cubic BaZrO3 [Pm-3m] by PBE+D3 => enthalpy of formation -3.37 eV atom⁻¹ [expt.: formation enthalpy -1779.4 kJ/mol]
monoclinic Li$_2$In$_2$SiS$_6$ [Cc] by LDA => enthalpy of formation -0.90 eV atom⁻¹
monoclinic LiBO$_2$ by LAK => enthalpy of formation -2.54 eV atom⁻¹ [expt.: formation enthalpy -246.7 kcal/mol (298 K)]
CoP [Pnma] by r2SCAN0 => enthalpy of formation -0.24 eV atom⁻¹ [expt.: formation enthalpy -35 kcal/mol (298 K)]
orthorhombic perovskite NaOsO$_3$ by GGA-PBEsol => enthalpy of formation -1.32 eV atom⁻¹
hexagonal CdSe by HSEsol => enthalpy of formation -0.73 eV atom⁻¹ [expt.: formation enthalpy -144.4 kJ/mol (298 K, third-law analysis of optical vapour pressures and published emf data)]
spinel CdSc$_2$S$_4$ by BEEF-vdW => enthalpy of formation -1.61 eV atom⁻¹
1T-CrTe$_2$ by r2SCAN+rVV10 => enthalpy of formation -0.36 eV atom⁻¹
full-Heusler Ni$_2$ZrSn by revPBE+D3 => enthalpy of formation -0.58 eV atom⁻¹
orthorhombic MgTe$_2$O$_5$ [Pbcn] by PBE+D3 => enthalpy of formation -1.53 eV atom⁻¹
wurtzite ZnO [P6$_3$mc] by HSE => enthalpy of formation -1.54 eV atom⁻¹ [expt.: formation enthalpy -348.28 kJ/mol (zincite, 298 K)]
AsSeI [P21/c] by r2SCAN, corrected for spin-orbit coupling => enthalpy of formation -0.18 eV atom⁻¹
orthorhombic In$_4$Te$_3$ [Pnnm] by r2SCAN+D3 => enthalpy of formation -0.38 eV atom⁻¹ [expt.: formation enthalpy -235.5 kJ/mol (powder, 298.15 K, bomb calorimetry of the reaction with Te to InTe)]
monoclinic InNbO$_4$ by HSEsol => enthalpy of formation -2.41 eV atom⁻¹
hexagonal Bi$_3$(TeO$_6$)(BO$_3$) [P6$_3$] by GGA-PBE => enthalpy of formation -1.43 eV atom⁻¹
K2B4O7 [P-1] by rev-vdW-DF2 => enthalpy of formation -2.51 eV atom⁻¹ [expt.: K2B4O7 (phase not stated): formation enthalpy -796.9 kcal/mol (polycrystal, 298 K, solution calorimetry)]
monoclinic NaBa$_2$Cu$_3$S$_5$ [C2/m] by revTPSS => enthalpy of formation -1.04 eV atom⁻¹
fluorite-type CoSi$_2$ by PET-OMATPES (a learned potential that was trained on r2SCAN), at its own relaxed structure and not DFT's => enthalpy of formation -0.41 eV atom⁻¹ [expt.: formation enthalpy -24.6 kcal/mol (298 K)]
C15 Laves phase CeIr$_2$ by OFR2 => enthalpy of formation -0.79 eV atom⁻¹
B2 ScIr [Pm$\bar{3}$m], r2SCAN-optimized structure by RPA => enthalpy of formation -1.08 eV atom⁻¹ [expt.: formation enthalpy -180 kJ/mol (give or take 0.031, by direct synthesis calorimetry)]
wurtzite-stannite Cu$_2$CdGeS$_4$ by r²SCAN => enthalpy of formation -0.52 eV atom⁻¹
AuCu3-type LuPd$_3$, r2SCAN-optimized structure by RPA => enthalpy of formation -0.92 eV atom⁻¹
rock salt EuSe by AM05 => enthalpy of formation -2.04 eV atom⁻¹ [expt.: formation enthalpy -392.4 kJ/mol (rock-salt, 298 K)]
alpha-MnAs by revTPSS => enthalpy of formation -0.27 eV atom⁻¹ [expt.: formation enthalpy -56.9 kJ/mol, or -0.295 eV per atom]